TiGaO3 (No. 148) by GGA-PBEsol (remark: without LO-TO splitting) → maximum zone-center phonon frequency (no LO-TO splitting) 638 1/cm
Cu2Fe2Te3S (C2) by PET-OMat-S (machine-learned potential) (remark: not the ground state) → B0 29 GPa
YMnSi (No. 129) by HSE (remark: doubtful) → volume 20.3 A^3/atom
RhCu2In (No. 119) by r²SCAN → in-plane ρλ product 14.11 10⁻¹⁶ Ω m², ρ0λ along c 6.872 10⁻¹⁶ Ω m²
ZnTlAlSeTe3 (No. 1) by SevenNet-l3i5 (machine-learned potential) → lowest optical phonon frequency at Γ (imaginary shown as negative) 48.74 1/cm
Pt2RhCu3 (No. 123) by r²SCAN → magnetic moment 0.23 μ_B/atom
Au2In3Sb (No. 160) by HSE → calculated energy gap 0.00 eV
Sc4Mo4Sn3Ge (No. 107), in the unit cell of Sc4Nb4Sn3Ge by AM05 → calculated energy gap 0.00 eV
MgZn2CdTe4 (No. 6) by r²SCAN → total (electronic + ionic) dielectric constant 9.9
ScAlN2 (No. 59), -1.5% uniaxial strain parallel to [100] by GGA-PBEsol → strain energy 3.450 meV per atom, uniaxial stress σ (positive in tension) -7.400 GPa
AlB2 (P6/mmm) by DFT-LDA → average DOS within approximately ±0.4 eV of the Fermi level 0.122 states/eV per atom
D03 Fe3Ga by HSE12 (remark: doubtful) → volume 13.6 A^3/atom; vs observed: Fe3Ga (Pm-3m): volume 12.45 Å³/atom (diffraction)
Ga5N3As2 (No. 160) by DFT-LDA (remark: doubtful: it includes the strain energy of another functional's geometry) → ΔHf -0.28 eV atom⁻¹
Sb3Al2N5 (No. 119) by PET-OMat-S (machine-learned potential) → ΔHf -0.09 eV atom⁻¹
PdAlO2 (R-3m) by GGA-PBEsol → elastic modulus C33 651.5 GPa, elastic modulus C44 53.40 GPa, Voigt-Reuss-Hill Poisson ratio ν_VRH 0.290, vL (polycrystal) 7.115 km/s, speed of sound (shear waves, polycrystal) 3.869 km/s, Debye temperature from elastic constants 590.5 K
HfWB2 (No. 38) by r²SCAN → electron-phonon coupling parameter 0.192, electronic mean free path at T = 300 K 18.67 nm
YHfZr2 (P4/mmm) by GGA-PBEsol (remark: without LO-TO splitting) → maximum zone-center phonon frequency (no LO-TO splitting) 173 1/cm
Cd2HgZnTe4 (No. 156), shear strain of +2.25% between the [0001] and [11-20] directions by Stillinger-Weber (force field) (remark: without LO-TO splitting) → maximum zone-center phonon frequency (no LO-TO splitting) 262 1/cm
Cu2C4N2H4IBr (No. 1) by DD-RSH-CAM → calculated energy gap 3.44 eV
Hf2NiSn3 (No. 166), in the unit cell of Hf2NiAl3 by PET-OMat-S (machine-learned potential) (remark: without LO-TO splitting) → maximum zone-center phonon frequency (no LO-TO splitting) 396 1/cm
TaPtAl (No. 216) by SCAN (remark: doubtful: it includes the strain energy of another functional's geometry) → ΔHf -0.97 eV atom⁻¹
B3 ZnO, +2.4% uniaxial strain parallel to [001] by HSE → ρ_calc 5.644 g/cc, mean NN distance 1.982 Å, min. O–1NN distance 1.982 Å, distance from oxygen to the furthest atom in its first coordination sphere 1.982 Å, mean strain normal to the load axis -1.012 %; vs observed: unstrained ZnO (zincite, P63mc): density 5.68 g/cm³ (from specific gravity)
HfNb2Au9 (No. 164) by MACE-MPA-0 (machine-learned potential) → elastic modulus C44 16.96 GPa, Voigt-Reuss-Hill Poisson ratio ν_VRH 0.438, vL (polycrystal) 3.288 km/s, speed of sound (shear waves, polycrystal) 1.096 km/s, Debye temperature from elastic constants 140.5 K
MgZrAuAg (F-43m) by HSE → B0 111 GPa
SrCaRhGa (No. 160) by HSE → average DOS within approximately ±0.2 eV of the Fermi level 0.608 states/eV per atom, average band velocity magnitude at EF 5.039 10⁵ m/s
In4Ga3P3As4 (No. 160), +1.5% uniaxial strain parallel to [0001] by PBE0 → volume 25.1 A^3/atom
AgSbS (No. 12) by PET-OMat-S (machine-learned potential) (remark: without LO-TO splitting) → maximum zone-center phonon frequency (no LO-TO splitting) 284 1/cm
AuCd-type MoIr by GGA-PBEsol → a-axis lattice constant 4.409 Å, cell parameter along the b axis 2.745 Å, c-axis lattice parameter 4.797 Å, ρ_calc 16.48 g/cc, mean NN distance 2.701 Å, min. Ir–1NN distance 2.701 Å; vs observed: a = 4.429, b = 2.752, c = 4.804 Å (polycrystal, X-ray powder diffraction, on the paper's own axes)
TlPbTeCl (No. 160) by GGA-PBEsol → Debye temperature from elastic constants 125.1 K
VCuPd2 (No. 123) by r²SCAN → average DOS within approximately ±0.4 eV of the Fermi level 0.827 states/eV per atom, highest zone-center phonon frequency of the computed cell 259.9 1/cm
CaCo2SiGe (No. 107) by optPBE-vdW → volume 15.8 A^3/atom
B4P2BiSb (No. 115) by r²SCAN (remark: without LO-TO splitting) → maximum zone-center phonon frequency (no LO-TO splitting) 706 1/cm